Calculated properties

| Compound | Space group | Method | Mean atomic volume [A^3/atom] | experiment |
|---|---|---|---|---|
| AlB2-type yttrium diboride | #191 | B3LYP | 12.3 | volume = 12.12 Å³/atom (diffraction) |
| BaH2 | Pnma | r²SCAN+D3 | 18.2 | volume = 18.54 Å³/atom (diffraction) |
| BaTm2CuO5 | Pnma | BLYP | 14.1 | volume = 13.39 Å³/atom (diffraction) |
| rock salt niobium nitride | - | PBEsol | 10.5 | volume = 10.52 Å³/atom (diffraction) |
| In4(P2S6)3 | P21/c | r²SCAN | 23.6 | volume = 22.39 Å³/atom (diffraction) |
| BaV₂O₆·H₂O | #19 | optB86b-vdW | 13.4 | - |
| A15 Mo3Ga | Pm-3n | OFR2 | 14.9 | volume = 15.06 Å³/atom (65 K, diffraction) |
| Zn2SiO4 | R-3 | PBE0 | 12.5 | volume = 12.52 Å³/atom (diffraction) |